* Ca$_{2}$AgO$_{6}$I (No. 146): GW (G₀W₀@HSE06) calculated direct band gap 4.105 eV
* AsSeBr (No. 186): HSE06+D3(BJ) calculated direct band gap 1.653 eV
* PbAl$_{4}$Sb$_{4}$S (No. 160): WC calculated direct band gap 0.919 eV
* Te$_{2}$Se (No. 186), ε = +3% along [1$\bar{1}$00], all other strain components zero: GW (G₀W₀@r2SCAN) calculated direct band gap 0.803 eV
* NaYSe$_{2}$ (No. 164): LDA+SOC calculated direct band gap 2.406 eV
* NbOCl$_{2}$Br (No. 12): DD-RSH-CAM calculated direct band gap 4.049 eV
* BaZnO$_{2}$ (No. 166): LDA+U calculated direct band gap 3.073 eV
* Te$_{2}$As$_{2}$S (No. 166), at a pressure of 2 GPa: TASK calculated direct band gap 0.650 eV
* Sc$_{3}$GaAl$_{2}$N$_{6}$ (No. 164): HSE06 calculated direct band gap 3.201 eV
* KSbTe$_{2}$ (No. 166): M06-SX calculated direct band gap 1.851 eV
* AgCd2GaTe4 (I-42m), +0.5% biaxial strain in the (001) plane: r²SCAN calculated direct band gap 0.916 eV
* CH$_{4}$ (No. 15), at a pressure of 4 GPa: HISS calculated direct band gap 10.59 eV
* GaAl$_{2}$Sb$_{3}$ (No. 156): SCAN calculated direct band gap 0.609 eV
* Ag2Na3H5 (C2/m): GW (G₀W₀@r2SCAN) calculated direct band gap 2.990 eV
* Y$_{2}$Ge$_{2}$O$_{7}$ (No. 12), (001) in-plane biaxial strain of -1%: GW (G₀W₀@r2SCAN) calculated direct band gap 6.550 eV
* ScVO$_{4}$ (No. 13): HSE12s calculated direct band gap 3.922 eV [lab value: ScVO4 (I41/amd): optical gap = 3.49 eV (77 K, lowest band of the luminescence excitation spectrum)]